Computed values

## Sn2CTe6 in C222, at 1 GPa
r2SCAN results
mean atomic volume: 41.8 Å³ per atom

## scheelite sodium perrhenate
PBE results
mean atomic volume: 14.9 Å³ per atom

## Mo₄S₇Se in Cm, #8, biaxial ε∥ = +1.6%, (100) plane
PET-OMAD-S+D3(BJ) (machine-learned potential) results
mean atomic volume: 17.0 Å³ per atom

## TiNbCN in P4/mmm, #123
PBEsol results
mean atomic volume: 10.2 Å³ per atom

## Pd₂Ge in P6₃/mmc, #194, at p = 6 GPa
PBE results
mean atomic volume: 14.8 Å³ per atom

## Al₆N₅P in P3m1, #156, biaxial ε∥ = +2%, (0001) plane
r2SCAN results
mean atomic volume: 12.0 Å³ per atom

## Au2BiScO4 in P-3m1, -0.75% biaxial strain in the (0001) plane
AM05 results
mean atomic volume: 15.8 Å³ per atom

## LaScAl₂O₆ in P4/mmm, #123, at p = 20 GPa
PET-MAD-S 1.6 (machine-learned potential) results
mean atomic volume: 9.3 Å³ per atom

## HfSi2O6 in C222
PBE results
mean atomic volume: 17.0 Å³ per atom

## Ba₂CaB₂O₆ in C2/m, #12, biaxial ε∥ = -2%, (001) plane
PBEsol results
mean atomic volume: 13.4 Å³ per atom
observed: unstrained Ba2CaB2O6 (C2/m): volume 13.76 Å³/atom (diffraction)

## iron diboride in P6/mmm, #191, -1.2% [0001] uniaxial strain
CHGNet 0.3.0 (machine-learned potential) results
mean atomic volume: 7.2 Å³ per atom
observed: unstrained FeB2 (P6/mmm): volume 8.12 Å³/atom (diffraction)

## CoPdNi2Si8 in Cm, at 1.5 GPa
r2SCAN results
mean atomic volume: 13.3 Å³ per atom

## HgBaBi in P-6m2, #187
rSCAN results
mean atomic volume: 37.1 Å³ per atom

## HfZrTiN₃ in P-6m2, #187, biaxial ε∥ = +1%, (0001) plane
PBE results
mean atomic volume: 11.4 Å³ per atom

## CoCuAl in F-43m, +1.5% biaxial strain in the (111) plane
MACE-MPA-0 (machine-learned potential) results
mean atomic volume: 14.3 Å³ per atom

## MoNbN₂ in P4/mmm, #123
PBEsol results
mean atomic volume: 10.2 Å³ per atom